First-principles data

ZrNbN2 (P4/mmm), +1% uniaxial strain along [001] | DFT (PBEsol) | volume: 11.2 Å³ per atom
Na₂SeO (P-6m2), pressurized to 10 GPa | BLYP | volume: 16.3 Å³ per atom
RuCoNiSi₆ (Imm2) | DFT-LDA | volume: 13.2 Å³ per atom
ordered Ti₀.₅Zr₀.₅S₂ (P3m1), under uniaxial strain of -1.5% in the [11-20] direction | PET-MAD-S 1.6+D3(BJ) (machine-learned potential) | volume: 21.0 Å³ per atom
Ru₂PtNi (P2/m) | DFT (PBE) | volume: 13.6 Å³ per atom
fluorite-type PtSn₂ | rSCAN | volume: 22.7 Å³ per atom [observed: volume = 22.19 Å³/atom (diffraction)]
Li2AgNbO4 (P-6m2), at 12 GPa | DFT (PBEsol) | volume: 11.2 Å³ per atom
PbSnO₂ (P4mm) | DFT-LDA | volume: 17.5 Å³ per atom
Li₄Co₃NiO₈ (R-3m) | PBE+U | volume: 8.3 Å³ per atom
BaSrHf₂O₆ (Fm-3m) | DFT (PBE) | volume: 14.6 Å³ per atom
BaSr₂Nb₃O₉ (P4/mmm) | MACE-MPA-0 (machine-learned potential) | volume: 13.8 Å³ per atom
NiCu₂Al (F-43m), pressurized to 6 GPa | r2SCAN meta-GGA | volume: 11.3 Å³ per atom
TiSi₂C₃ (P3m1), under uniaxial strain of +1% in the [0001] direction | DFT (PBE) | volume: 11.5 Å³ per atom
Li₄MoRu₃P₄ (Amm2) | MACE-MPA-0 (machine-learned potential) | volume: 15.7 Å³ per atom
K5AuSb2 (R-3m) | MACE-MPA-0 (machine-learned potential) | volume: 37.0 Å³ per atom
AgTaO3 (Pm-3m) | DFT-LDA | volume: 12.0 Å³ per atom [observed: AgTaO3 (R3c): volume = 12.10 Å³/atom (diffraction)]
Rb₄GaNbF₁₂ (P-3m1) | DFT (PBEsol) | volume: 17.6 Å³ per atom
ZrSi2O6 (C222) | DFT (PBE) | volume: 17.4 Å³ per atom
ZnSnPAs (P3m1) | DFT-LDA | volume: 22.9 Å³ per atom
CaLaNi₂C₆ (Fm-3m) | DFT (PBEsol) | volume: 11.6 Å³ per atom
CuZnO₂ (C2/m) | r²SCAN+D3(BJ) | volume: 9.4 Å³ per atom
LaScO₃ (P3m1) | WC | volume: 13.6 Å³ per atom [observed: LaScO3 (Pnma): volume = 13.31 Å³/atom (diffraction)]
LaPd3B (Pm-3m), at 4 GPa | PET-OMat-S (machine-learned potential) | volume: 16.7 Å³ per atom [observed: LaPd3B (Pm-3m) at ambient pressure: volume = 15.13 Å³/atom (diffraction)]
H₃TeCCl₃ (P2₁/c), under uniaxial strain of -1% in the [010] direction | rev-vdW-DF2 | volume: 18.5 Å³ per atom [observed: unstrained H3TeCCl3 (P21/c): volume = 18.84 Å³/atom (diffraction)]